{"compound": "VO₂ (vanadium dioxide)", "space_group": "Pnnm", "system": "lattice parameters set to MnO₂ values", "method": "DFT (PBE)", "electronic DOS in a window of about ±0.2 eV centered on the Fermi energy [states/eV per atom]": 0.871, "maximum spin magnetic moment on a single atom [μB]": 0.316}
{"compound": "Ag₃Cu₃Sn₂", "space_group": "Pmm2", "method": "DFT (PBEsol)", "volume [Å3/atom]": 16.1}
{"compound": "MoPb₂", "space_group": "P6₂22", "method": "DFT-LDA", "volume [Å3/atom]": 20.6}
{"compound": "CdMg3O4", "space_group": "P3m1", "method": "PW91", "volume [Å3/atom]": 13.5}
{"compound": "WS₂ (tungsten disulphide)", "system": "nanosheet, in-plane εxx = εyy = +3%", "method": "r2SCAN meta-GGA", "E_vac − E_VBM [eV]": 5.70}
{"compound": "Sn₃SiO₈", "space_group": "P3m1", "method": "SevenNet-l3i5 (machine-learned potential)", "formation energy from the elements [eV per atom]": -1.56}
{"compound": "CsTiOSe", "space_group": "Pmm2", "method": "vdW-DF2", "remark": "doubtful: it includes the strain energy of another functional's geometry", "formation energy from the elements [eV per atom]": -1.82}
{"compound": "Mg₂SSe", "space_group": "P4/mmm", "method": "MACE-MPA-0 (machine-learned potential)", "volume [Å3/atom]": 19.3}
{"compound": "ZrSi5N8", "space_group": "R-3m", "method": "GFN1-xTB (tight binding)", "volume [Å3/atom]": 9.5}
{"compound": "ZnTe (zinc telluride)", "space_group": "P6₄22", "system": "(0001) biaxial strain, ε = +0.75%", "method": "DFT-LDA", "volume [Å3/atom]": 24.9, "experiment": "unstrained ZnTe (F-43m): volume = 28.08 Å³/atom (diffraction)"}
{"compound": "Ga₆P₄SbAs", "space_group": "Pm", "system": "(001) biaxial strain, ε = -3.6%", "method": "GLLB-SC", "theoretical smallest direct gap [eV]": 0.554}
{"compound": "ScInAlN3", "space_group": "Imm2", "system": "-1.5% uniaxial strain along [001]", "method": "DFT (PBEsol)", "strain energy Es [meV atom⁻¹]": 2.974, "σ (uniaxial, tension positive) [GPa]": -5.657}